crystal, symmetry, functional, ΔEf [eV/atom], measured
BaMgGeTe4, I-4, r2SCAN+rVV10, -0.9, -
Ta2Si, I4/mcm, r²SCAN, -0.6, formation enthalpy -125.6 kJ/mol (tetragonal)
AlO(NO3), Pca21, r2SCAN+rVV10, -1.4, -
Bi2Co2O5, I4/mmm, r2SCAN+U+rVV10, -1.1, -
Mn3SiO8, Immm, r2SCAN+U, -2.1, -
VPt3, Pm-3m, LDA, -0.4, "VPt3 (I4/mmm): formation enthalpy -110 kJ/mol, or -0.284 eV/atom (direct synthesis calorimetry at 1473 K)"
Co2Sc2Se5, P-1, r2SCAN+rVV10, -1.1, -
Sc3O5, C2/c, r²SCAN, -3.5, -
(NH4)2K3Al4TaF22, P1, HSE, -2.8, -
IrBe3, Pmmn, GGA-PBEsol, -0.5, -
CsNa2YBi2, Pmc21, r²SCAN, -0.7, -
BaSr2Tc2O7, I4/mmm, r²SCAN, -2.5, -